- cubic BAs: Slack's formula on r²SCAN+rVV10's elastic constants lattice thermal conductivity at 300 K by Slack's formula 216.1 W/(m K) [experimental value: thermal conductivity 1160 W/(m K) (295 K, time-domain thermoreflectance)]
- Cs2TlSb3As4 in P2_12_12_1, #19: r²SCAN+rVV10 volume 37.3 Å³ per atom
- Cu4Co3AlO8 in R-3m, #166: r²SCAN+U density 6.17 g/cm³, energy above competing phases -3 meV/atom
- (0 1 0) epsilon-Cu3Sn surface in Pmmn, #59: r2SCAN meta-GGA surface energy 1.00 J/m²
- (2-1-14) CdAlSiAs3 surface in P3_1, #144: r2SCAN meta-GGA surface energy 0.65 J/m²
- K2CuVS4 in Fddd, #70: r2SCAN meta-GGA density 2.67 g/cm³, cohesive energy 3.94 eV/atom
- Cu2SiF8 in C2/m: r²SCAN+U+rVV10 bulk modulus 47 GPa
- Cu2SCl in Pmn21: r2SCAN meta-GGA contrast of the reflectance between polarisations at 555 nm 2 points
- TlNbO2F2 in Pc, #7: r2SCAN meta-GGA electronic permittivity 4.17
- Ag2MgGeSe4 in I-42m, #121: HSE06 hybrid DFT net moment 0.00 μB per atom
- (SF3)(BF4) in P63mc, (21-30) surface: r²SCAN+rVV10 surface energy 0.15 J/m²
- (1 1 0) Li3Hg surface in Pm-3m, #221: r2SCAN meta-GGA surface energy 0.50 J/m²